Computed values

PET-OMAD-S (machine-learned potential) gives ordered ZnSe0.4Te0.6 (space group R3m, no. 160) an elastic constant C44 of 20.84 GPa, a Poisson's ratio (Hill average) of 0.302, a longitudinal speed of sound in a polycrystal of 3.915 km/s, a transverse speed of sound in a polycrystal of 2.084 km/s and an elastic Debye temperature of 234.8 K. GGA-PBEsol predicts that L12 PtFe3 (space group Pm-3m) has an elastic constant C44 of 105.2 GPa, a largest spin moment on one atom of 2.522 μB, a Poisson's ratio (Hill average) of 0.348, a longitudinal speed of sound in a polycrystal of 4.671 km/s, a transverse speed of sound in a polycrystal of 2.256 km/s and an elastic Debye temperature of 326.8 K. Measurements on PtFe3 (Pm-3m) find an ordered moment of 2.7 μB (for Fe). SevenNet-l3i5 (machine-learned potential) gives EuAgO2 (space group R-3m) an elastic constant C44 of 9.36 GPa, a Poisson's ratio (Hill average) of 0.387, a longitudinal speed of sound in a polycrystal of 4.253 km/s, a transverse speed of sound in a polycrystal of 1.826 km/s and an elastic Debye temperature of 233.5 K. r²SCAN predicts that B2 VRu (space group Pm-3m, no. 221) has an elastic constant C44 of 103.3 GPa. PET-MAD-S 1.6 (machine-learned potential) gives Ga2AlN2P (space group P3m1, no. 156) an elastic constant C44 of 69.53 GPa. EAM (force field) predicts that NiAg (space group P4/mmm) has an elastic constant C44 of 58.61 GPa, a Poisson's ratio (Hill average) of 0.366, a longitudinal speed of sound in a polycrystal of 4.316 km/s, a transverse speed of sound in a polycrystal of 1.987 km/s and an elastic Debye temperature of 273.0 K. GGA-PBEsol gives ordered Si0.5Sn0.5 (space group P-6m2, no. 187) an elastic constant C44 of 25.79 GPa, a Poisson's ratio (Hill average) of 0.259, a Vickers hardness (empirical estimate) of 5.388 GPa, a longitudinal speed of sound in a polycrystal of 4.918 km/s, a transverse speed of sound in a polycrystal of 2.804 km/s and an elastic Debye temperature of 309.8 K. PET-OMat-S (machine-learned potential) gives Hf2Zr2NbN5 (space group R-3m, no. 166) an elastic constant C44 of 173.3 GPa, a Poisson's ratio (Hill average) of 0.275, a longitudinal speed of sound in a polycrystal of 6.526 km/s, a transverse speed of sound in a polycrystal of 3.633 km/s and an elastic Debye temperature of 530.1 K.